crystal; symmetry; system; functional; V/N [Å³/atom]; experiment
CdZnSSe; R3m; -; PET-OMat-S (machine-learned potential); 25; -
wurtzite mercury telluride; -; -; DFT-PBE; 37; HgTe (F-43m): volume = 33.50 Å³/atom (diffraction)
Al-In-Mn-Ni compound AlInMnNi; P4mm; 1/1 superlattice; PET-OMat-S (machine-learned potential); 14; -
Pt-Pd compound Pt₂Pd₃; Immm; -; EAM (force field); 15; -